First-principles data

[HISS] Ta-Mn-Al compound TaMn4Al3 in P4/mmm, (110) surface plane, 8.5 Å slab (remark: doubtful: it includes the strain energy of another functional's geometry): surface energy = 1.6 J/m2
[r²SCAN] YMnVSi2 in I-4m2 (remark: doubtful): formation energy = -0.7 eV/atom
[optB88-vdW] SrS2 (strontium disulfide) in C2/c, (010) surface plane, 11.2 Å slab: calculated E_g = 1.3 eV [experimental value: SrS2 (C2/c): band gap 2.47 eV (nanostructure, diffuse reflectance)]
[mTASK] TiSi2C3 in Imm2, (010) surface plane, 9.6 Å slab: calculated direct band gap = 0.896 eV
[HSE] Ti-Ta compound Ti2Ta in P6/mmm, (10-11) surface plane, 6.8 Å slab (remark: doubtful: a label or description may not fit the structure that was computed): WF = 4.6 eV
[PET-MAD-S 1.6+D3(BJ) (machine-learned potential)] LuClBr2 in C2/m: mean atomic volume = 32 A^3/atom
[GGA-PBEsol] Ni-Cu compound Ni8Cu3 in C2/m: mean density of states in a window of roughly ±0.4 eV centred on E_F = 1.412 states/eV per atom, DOS spin polarization near E_F = -49.00 %, Hill-averaged shear modulus G_H = 89.57 GPa, VRH-averaged elastic modulus E = 235.6 GPa, highest spin magnetic moment among all atomic sites = 0.608 μB, Poisson's ratio (Voigt–Reuss–Hill average) = 0.315
[GGA-PBEsol] Co-Ni-Cu compound Co2NiCu3 in P3m1, (11-20) surface plane, 6.2 Å slab: average distance from each atom to its closest neighbor = 2.376 Å, film thickness t from the outermost nuclear positions = 4.921 Å, separation of the closest pair of atoms = 2.263 Å